First-principles data

crystal  symmetry  system  expt.  functional  remark  result
Ti2CN  R-3m  -  -  PBE  -  D(E) averaged from about 0.2 eV below to about 0.2 eV above EF 0.340 states/eV per atom; average Fermi velocity 5.853 10⁵ m/s; free-carrier plasma energy averaged over all directions 6.132 eV; in-plane Drude plasma frequency 6.212 eV; free-carrier plasma energy in the c direction 5.968 eV; mean ρ0 × λ over crystal directions 8.557 10⁻¹⁶ Ω m²
ReSeTe  P-6m2  -  -  PBE  -  net magnetization 0.08 μ_B/atom
Ti3ZrN2  Amm2  under 15 GPa  -  PET-OMAD-S (machine-learned potential)  -  volume 12.1 Å^3/atom
trigonal Te  P3121  +1% biaxial strain in the (10-10) plane  -  PBEsol+D3  -  lowest zone-centre optic mode frequency (negative when imaginary) 66.59 1/cm
W2Mo2SeTe7  Pm  +1% biaxial strain in the (001) plane  -  PBE+D3(BJ)  -  maximum first-shell Mo–neighbour separation r_max 2.874 Å; ε⊥ (normal to the (001) plane) -1.327 %
AlTaN2O  C2/m  +2.4% isotropic strain within the (001) plane  -  PBEsol  -  me* 0.48 m_0
ZrTiPd2Si4  Pm  -  -  PBEsol  -  formation energy per atom -0.59 eV/atom
β-magnesium pyrophosphate  C2/m  -  -  LAK  -  me* 0.46 m_0
In2GaScN4  I-4  +0.8% isotropic strain within the (100) plane  -  PBEsol  -  volume 14.1 Å^3/atom
MgCd2ZnTe4  P3m1  -  -  PET-OMat-S+D3(BJ) (machine-learned potential)  -  Hill shear modulus 12.96 GPa; Young's modulus (Voigt–Reuss–Hill average) 35.13 GPa; elastic stiffness coefficient c11 58.17 GPa; elastic stiffness coefficient c12 34.35 GPa; elastic stiffness coefficient c13 26.59 GPa; elastic stiffness coefficient c33 73.83 GPa
antifluorite lithium telluride  Fm-3m  -4.5% axial strain in the [001] direction  -  HSE06@PBE  -  calculated lowest direct band-gap energy E_dir 4.001 eV
PdAu  R-3m  uniaxial [1-100] strain of +2.4%, laterally clamped  -  EAM (force field)  -  E(ε) − E(0) 6.158 meV per atom; stress along the uniaxial loading direction (positive for tension) 4.988 GPa
LaAlSc2O6  P-3m1  -  -  LDA  doubtful  me* 0.89 m_0
Ni7Al2Ge2  P-6m2  -0.75% biaxial strain in the (0001) plane  -  PBEsol  -  D(E) averaged from about 0.4 eV below to about 0.4 eV above EF 0.505 states/eV per atom; E(ε) − E(0) 1.890 meV per atom; mean in-plane stress σ∥ (positive = tensile) -3.412 GPa
RhCo3Si4  R3  -  -  GFN1-xTB (tight binding)  -  bulk modulus B 178 GPa
ScIn2GaO6  R3  -1% isotropic strain within the (0001) plane  -  LDA  -  volume 11.3 Å^3/atom
normal spinel Mg2TiO4  Fd-3m  at 5 GPa  -  PBE  -  calculated lowest direct band-gap energy E_dir 4.446 eV
SnSi2O6  C2  -  -  revPBE+D3(BJ)  -  volume 13.4 Å^3/atom
La5ScO9  P3m1  -  -  PBE  -  volume 15.8 Å^3/atom
tricalcium tungstate  R-3  +2% isotropic strain within the (0001) plane  unstrained Ca3WO6 (P21/c): band gap = 3.6 eV (powder, diffuse reflectance)  HSE06@PBE  -  calculated bandgap energy 5.13 eV
NaCd13  Fm-3c  -  -  revPBE+D3  doubtful  D(E) averaged from about 0.4 eV below to about 0.4 eV above EF 0.222 states/eV per atom
WSSe  P-3m1  -  -  rSCAN  doubtful: it includes the strain energy of another functional's geometry  formation energy per atom -0.74 eV/atom
Mn3Fe3Pb2  P-6m2  same cell size and shape as Mn3Fe3Sn2  -  r2SCAN  -  net magnetization 1.86 μ_B/atom
2H-tungsten diselenide  P63/mmc  -1% isotropic strain within the (0001) plane  WSe2 (1H monolayer, P63/mmc): hole mass = 0.4 m_e (monolayer, doped, scanning SET compressibility)  PBE+D3(BJ)  -  hole eff. mass (directional harmonic avg.) 0.892 m_0; E(ε) − E(0) 3.049 meV per atom; mean in-plane stress σ∥ (positive = tensile) -2.427 GPa
W3MoGeSi7  Cm  -  -  LAK  -  calculated bandgap energy 0.00 eV
PbSnO2  -  sheet, -1.5% uniaxial strain along a shortest lattice vector  -  HSE06  -  calculated bandgap energy 3.32 eV
V4AlSe8  F-43m  -  -  PBEsol  -  D(E) averaged from about 0.4 eV below to about 0.4 eV above EF 0.408 states/eV per atom; max. atomic spin moment ms 1.207 μ_B
MnFe2Co  P2/m  -2% isotropic strain within the (001) plane  -  PET-OMat-S (machine-learned potential)  -  volume 11.0 Å^3/atom
SrMgSe2  R-3m  -0.75% isotropic strain within the (0001) plane  -  PBEsol  -  ε⊥ (normal to the (0001) plane) 0.563 %
YAl3Sb4  Pmm2  -  -  LDA  -  volume 28.7 Å^3/atom
Y3AlO6  Cm  -  -  HSE06@PBE  -  calculated bandgap energy 5.51 eV
WRu6  I4/mmm  -  -  PBEsol  -  density ρ 13.66 g/cm³; ⟨dNN⟩ 2.659 Å; a-axis lattice constant 2.691 Å; cell length c 26.53 Å; average distance from the Ru site to its 8 nearest neighbors 2.667 Å